We ran MACE-MPA-0 (machine-learned potential) on Sn3Zr3N8 (Imm2) and found that its volume is 13.8 A^3/atom.

When Ta3WVC5 (Imm2) is calculated with PET-MAD-S 1.6 (machine-learned potential), the volume is 10.6 A^3/atom.

We ran PBE on Li2SbNbS6 (R-3) and found that its volume is 20.7 A^3/atom.

When LuYN2 (P4/mmm) is calculated with PBEsol, the volume is 13.6 A^3/atom.

We ran PBE on CoPdF4 (Cmmm) (+1.5% biaxial strain in the (001) plane) and found that its volume is 13.4 A^3/atom.

When Ga4SbAs3 (P-43m) is calculated with MACE-MPA-0 (machine-learned potential), the volume is 25.1 A^3/atom.

We ran PET-OMAD-S+D3(BJ) (machine-learned potential) on Li2GaAlO4 (C2/m) (under biaxial strain of +3% in the (010) plane) and found that its volume is 8.6 A^3/atom.

When InAl4P2As3 (R3m) (+1% uniaxial strain along [0001]) is calculated with PBEsol, the volume is 23.0 A^3/atom.

We ran rigid-ion Morse (force field) on SnSiO4 (Pc) (+2% biaxial strain in the (001) plane) (remark: doubtful: it relaxed to a cell whose proportions differ from the given one's by over 8%) and found that its volume is 16.9 A^3/atom.

When FeCo2PtB4 (Pm) is calculated with PET-OMat-S (machine-learned potential), the volume is 8.6 A^3/atom.

Experiment gives unstrained V3Ge (Pm-3n) a volume of 13.48 Å³/atom (diffraction). When A15 V3Ge (Pm-3n) (-4.5% biaxial strain in the (001) plane) is calculated with PET-OMat-S (machine-learned potential), the volume is 12.9 A^3/atom.

In experiments on unstrained AgCuSe (Pmmn), the volume is 17.57 Å³/atom (diffraction). We ran PET-OMAD-S (machine-learned potential) on AgCuSe (P4/nmm) (uniaxial strain ε = +1% along [110]) and found that its volume is 16.8 A^3/atom.

When LuRu5 (P6/mmm) is calculated with PBEsol (remark: doubtful), the volume is 16.0 A^3/atom.

When In4Ga4Sb3As5 (P3m1) is calculated with MACE-MPA-0 (machine-learned potential), the volume is 29.1 A^3/atom.

We ran PET-MAD-S 1.6 (machine-learned potential) on W2MoO9 (Cmmm) and found that its volume is 14.9 A^3/atom.

When WTiCN (P2/m) is calculated with r²SCAN, the volume is 10.0 A^3/atom.